First-principles data

cubic Pd-Cd compound Pd₇Cd (Fm3̄m)
functional: rSCAN
remark: doubtful
D(E) averaged from about 0.2 eV below to about 0.2 eV above EF: 1.508 states/eV per atom

Rh
functional: DFT (r2SCAN)
D(E) averaged from about 0.2 eV below to about 0.2 eV above EF: 1.267 states/eV per atom
average electron speed at the Fermi level: 6.322 10⁵ m/s
polycrystalline shear modulus in the Voigt-Reuss-Hill approximation: 162.0 GPa
E_Hill: 408.0 GPa
C11: 445.2 GPa
C12: 201.3 GPa
experiment: shear modulus = 147 GPa (fcc), Young's modulus = 380 GPa (fcc, 298 K, annealed), C11 = 413 GPa (fcc, 300 K), C12 = 194 GPa (fcc, 300 K)

PdNi2InSb (P3m1), +3% biaxial strain in the (0001) plane
functional: HISS+SOC
D(E) averaged from about 0.2 eV below to about 0.2 eV above EF: 0.365 states/eV per atom
strain energy: 25.53 meV atom⁻¹
mean in-plane stress σ∥ (positive = tensile): 7.942 GPa

tetragonal CaAg₆Ge₂ (calcium silver germanide) (P4/mmm), +2% (001) biaxial strain, out-of-plane dimension fixed
functional: SOGGA
D(E) averaged from about 0.2 eV below to about 0.2 eV above EF: 0.277 states/eV per atom
strain energy: 7.689 meV atom⁻¹
mean in-plane stress σ∥ (positive = tensile): 3.379 GPa

orthorhombic Rh-Cu-Al compound Rh₄CuAl₃ (Pmmm)
functional: DFT (r2SCAN)
D(E) averaged from about 0.2 eV below to about 0.2 eV above EF: 0.407 states/eV per atom

rhombohedral Ni-Ag-Cu-In compound Ni₃AgCu₂In₂ (R3m)
functional: r2SCAN+rVV10
D(E) averaged from about 0.2 eV below to about 0.2 eV above EF: 0.543 states/eV per atom

tetragonal Mn-Fe-Pt compound Mn₂Fe₃Pt₅ (P4/mmm), at the lattice parameters of Mn₂Fe₃Ni₅
functional: DFT (r2SCAN)
remark: doubtful: it relaxed to a cell whose proportions differ from the given one's by over 8%
D(E) averaged from about 0.2 eV below to about 0.2 eV above EF: 0.507 states/eV per atom
spin polarization ratio near the Fermi energy: -23.47 %
polycrystalline shear modulus in the Voigt-Reuss-Hill approximation: 165.7 GPa
E_Hill: 446.6 GPa
C11: 745.9 GPa
C12: 248.9 GPa

TiSb3P (Pm), +3% uniaxial strain along [010], other dimensions held
functional: r2SCAN+SOC
D(E) averaged from about 0.2 eV below to about 0.2 eV above EF: 0.631 states/eV per atom

tetragonal As1 Ge1 Ni1 Zr1 (P4/nmm), [110], [001] shear strain component = +2.25%
functional: DFT (PBEsol)
D(E) averaged from about 0.2 eV below to about 0.2 eV above EF: 0.769 states/eV per atom
spin polarization ratio near the Fermi energy: -14.87 %
largest single-site spin moment (m_max): 0.111 μB
strain energy: 2.448 meV atom⁻¹
shearing stress (τ): 2.230 GPa

Ni4SnSi3 (Cmm2)
functional: hybrid DFT (HSE06)
D(E) averaged from about 0.2 eV below to about 0.2 eV above EF: 0.227 states/eV per atom

cubic Nb-Pd compound NbPd₇ (Fm3̄m), 3 GPa
functional: DFT-LDA
D(E) averaged from about 0.2 eV below to about 0.2 eV above EF: 0.762 states/eV per atom

trigonal Pd-In compound Pd₂In₃ (P3̄m1), (101̄0) in-plane biaxial strain of -3%
functional: DFT (r2SCAN)
D(E) averaged from about 0.2 eV below to about 0.2 eV above EF: 0.269 states/eV per atom
mean in-plane stress σ∥ (positive = tensile): -5.723 GPa

rhombohedral AgGaSe₂ (silver gallium selenide) (R3̄m)
functional: DFT (PBEsol)
D(E) averaged from about 0.2 eV below to about 0.2 eV above EF: 0.055 states/eV per atom
C11: 76.84 GPa
C12: 30.62 GPa
C13: 35.11 GPa
C33: 219.7 GPa
C44: 0.40 GPa

rhombohedral Ti₂V₂C₃ (titanium vanadium carbide) (R3m), 6 GPa
functional: WC
D(E) averaged from about 0.2 eV below to about 0.2 eV above EF: 0.471 states/eV per atom

CaRhFeAsP (Imm2), +1.5% shear strain between [010] and [001]
functional: DFT (PBEsol)
remark: doubtful: it relaxed to a cell whose proportions differ from the given one's by over 8%
D(E) averaged from about 0.2 eV below to about 0.2 eV above EF: 0.486 states/eV per atom
strain energy: 0.681 meV atom⁻¹
shearing stress (τ): 0.942 GPa

tetragonal Co₂B (cobalt boride) (I4/mcm), (001) in-plane biaxial strain of +2.4%
functional: hybrid DFT (HSE06)
D(E) averaged from about 0.2 eV below to about 0.2 eV above EF: 0.287 states/eV per atom
spin polarization ratio near the Fermi energy: -18.24 %
largest single-site spin moment (m_max): 1.791 μB
experiment: unstrained Co2B (tetragonal CuAl2-type, I4/mcm): ordered moment = 0.8 μB (for Co)